DFT results

| crystal | space group | system | theory | remark | result | measured |
|---|---|---|---|---|---|---|
| tetragonal Ba4SbTe2I | I4/mmm | - | MS-PBEl | - | calculated smallest direct gap 1.094 eV | - |
| wurtzite beryllium oxide | - | -2.25% axial strain in the [0001] direction | HSE06 hybrid DFT | - | calculated smallest direct gap 9.601 eV | unstrained BeO (P63mc): band gap = 10.6 eV |
| MgCd3SeTe3 | Pm | - | DFT-LDA | - | calculated smallest direct gap 0.441 eV | - |
| monoclinic K2HfCl2I4 | C2/m | +2.4% axial strain in the [001] direction | evGW@r²SCAN | - | calculated smallest direct gap 5.090 eV | - |
| spinel cadmium aluminate | - | - | DFT (PBEsol) | - | calculated smallest direct gap 2.752 eV | - |
| hexagonal cadmium telluride | - | +1.5% isotropic strain within the (11-20) plane | DFT-LDA | - | calculated smallest direct gap 0.301 eV | CdTe (P63mc): band gap = 1.47 eV (film, UV-Vis absorption) |
| cubic CaSnF6 | Fm-3m | - | r²SCAN0 | - | calculated smallest direct gap 9.452 eV | - |
| rhombohedral Sr2AuO2Cl | R-3m | - | HSE06 hybrid DFT | - | calculated smallest direct gap 3.816 eV | - |
| Cd3Be2SSe4 | R3m | - | HSE06 hybrid DFT | - | calculated smallest direct gap 1.901 eV; hole mass (harmonic mean over directions) 0.438 m_e | - |
| cubic Rb2NaAsCl6 | Fm-3m | - | HSEsol | - | calculated smallest direct gap 4.085 eV; median energy of the optical transitions 9.050 eV | - |
| tetragonal lanthanum orthoantimonate (LaSbO4) | I41/a | - | DD-r²SCANH | - | calculated smallest direct gap 5.686 eV | - |
| orthorhombic CsAuMgTe2 | Cmme | - | r²SCANh | - | calculated smallest direct gap 3.271 eV | - |
| delafossite ScCuO2 | R-3m | -1.2% axial strain in the [0001] direction | sX-LDA | - | calculated smallest direct gap 4.162 eV | unstrained ScCuO2 (3-layer polytype, R-3m): optical gap = 3.88 eV (powder, UV-vis absorption spectra) |
| rhombohedral Pb6CdSTe6 | R3m | -1.5% isotropic strain within the (0001) plane | HSE06 hybrid DFT | - | calculated smallest direct gap 1.062 eV; energy relative to the unstrained cell 3.121 meV/atom; mean in-plane stress, positive in tension -1.049 GPa | - |
| In2AlP2As | Cm | at 1.5 GPa | DD-RSH-CAM | - | calculated smallest direct gap 1.793 eV | - |
| orthorhombic Li2TiSe3 | Imm2 | - | MS2 | - | calculated smallest direct gap 2.031 eV | - |
| monoclinic RbNa2Sc3Te6 | Cm | - | HSE12 | - | calculated smallest direct gap 2.409 eV; hole mass (harmonic mean over directions) 0.324 m_e; shear modulus (Hill average) 16.72 GPa; Young's modulus (Hill average) 43.01 GPa; Poisson's ratio (Hill average) 0.286; longitudinal speed of sound in a polycrystal 3.494 km/s | - |
| rhombohedral K2Na2HgAs2 | R-3m | - | HSE06 hybrid DFT | - | calculated smallest direct gap 1.280 eV | - |
| monoclinic gold monosulfide (AuS) | C2/m | -1.5% isotropic strain within the (100) plane | B3PW91 | - | calculated smallest direct gap 2.697 eV | - |
| trigonal YNaSe2 | P-3m1 | - | mTASK | - | calculated smallest direct gap 4.254 eV | - |
| rhombohedral BiP3S2Te4 | R3m | - | TASK | doubtful: the gap is so narrow that the bands may be crossed or inverted | calculated smallest direct gap 0.145 eV | - |
| tetragonal GaAl5P6 | P-4m2 | at 2 GPa | DFT-LDA | - | calculated smallest direct gap 1.389 eV | - |
| CaMgAsCl | R-3m | at 6 GPa | HSE06+D3 | - | calculated smallest direct gap 3.408 eV | - |
| rhombohedral ordered Ge0.4Si0.6 | R-3m | - | HSE06 hybrid DFT | - | calculated smallest direct gap 1.694 eV | - |